Computed values

Measurements on C14H8S2 (P21/c) find a volume of 11.02 Å³/atom (123 K, diffraction). At the rVV10 level, C$_{14}$H$_{8}$S$_{2}$ (P2$_{1}$/c, #14) shows a volume of 10.7 Å³/atom.
At the DFT-r2SCAN level, the Ta-Mn-Ga compound TaMnGa (I4mm, #107) (remark: doubtful) shows a volume of 15.0 Å³/atom.
According to DFT-PBEsol, the Pt-Ag-Cu compound PtAgCu$_{6}$ (P4/mmm, #123) has a volume of 12.5 Å³/atom.
At the DFT-r2SCAN level, La2Au6Al (P-3m1) (-0.8% uniaxial strain along [0001]) shows a volume of 21.7 Å³/atom.
At the PET-OMat-S (machine-learned potential) level, NiC$_{2}$O$_{4}$ (P2$_{1}$/c, #14) shows a volume of 10.3 Å³/atom.
According to MEAM (force field), the W-Ni compound WNi$_{3}$ (P6$_{3}$/mmc, #194) has a volume of 11.8 Å³/atom.
According to DFT-PBEsol, Pt$_{3}$Se$_{4}$ (platinum selenide) (C2/m, #12) has a volume of 19.5 Å³/atom.
According to DFT-r2SCAN, the Ru-Rh-Ni-Ga compound Ru$_{2}$RhNi$_{2}$Ga$_{5}$ (R$\bar{3}$m, #166) has a volume of 13.0 Å³/atom.